r2SCAN0 gives dysprosium oxide (Dy<sub>2</sub>O<sub>3</sub>) (space group Ia-3, No. 206) (remark: 4f levels left out) a calculated electronic band gap of 6.56 eV. Experimentally, it has a band gap of 5.0 eV.
r2SCAN gives scheelite-type BaWO<sub>4</sub> (remark: of the electrons alone, at long wavelengths) an index of refraction of 1.81 and a n<sub>max</sub> − n<sub>min</sub> of 0.000472. Experiment gives BaWO4 (I41/a) a refractive index of 1.84 (tetragonal, at 1064 nm).
AM05 gives cubic Laves phase LuAl<sub>2</sub> an average volume per atom of 18.9 A^3/atom.
revPBE predicts that copper cadmium titanium oxide (Cu<sub>3</sub>CdTi<sub>4</sub>O<sub>12</sub>) (space group Im-3, No. 204) has an average volume per atom of 10.6 A^3/atom. In experiments on it, the volume is 10.09 Å³/atom (diffraction).
DD-RSH-CAM with spin-orbit coupling predicts that K<sub>3</sub>Ta<sub>2</sub>AsS<sub>11</sub> (space group Cc, No. 9) (on the r2SCAN structure) has a calculated minimum direct band gap of 3.54 eV. Experimentally, K3Ta2AsS11 (Cc) has an optical gap of 2.21 eV (powder, electronic absorption spectroscopy).
r2SCAN0 gives barium nickel fluoride (BaNiF<sub>4</sub>) (space group Cmc2<sub>1</sub>, No. 36) (remark: in its own antiferromagnetic order) a total magnetic moment per atom of 0.00 μB/atom.
r2SCAN+D3 predicts that L12 YbIn<sub>3</sub> has an average volume per atom of 23.8 A^3/atom. In experiments on it, the volume is 24.51 Å³/atom (diffraction).
revPBE gives clinopyroxene CaFeSi<sub>2</sub>O<sub>6</sub> a clamped-ion dielectric permittivity ε(∞) of 3.82.
vdW-DF2 gives europium cadmium phosphide (EuCd<sub>2</sub>P<sub>2</sub>) (space group P-3m1, No. 164) an average volume per atom of 25.7 A^3/atom.
RPBE gives CaTe<sub>2</sub>O<sub>5</sub> (space group P2<sub>1</sub>/c, No. 14) a clamped-ion dielectric permittivity ε(∞) of 3.35.
r2SCANh gives K<sub>3</sub>Ta<sub>2</sub>AsSe<sub>11</sub> (space group Cc, No. 9) an a-axis length of 15.043 angstrom, a unit-cell edge length b of 13.190 angstrom, a c lattice constant of 10.055 angstrom and a β angle of 100.08 deg.
SCAN gives perovskite KZnF3 (space group Pm-3m) an elastic modulus C<sub>33</sub> of 160 GPa, an elastic modulus C<sub>44</sub> of 35.4 GPa and an elastic modulus C<sub>66</sub> of 35.4 GPa. Experiment gives it a C44 of 38.1 GPa.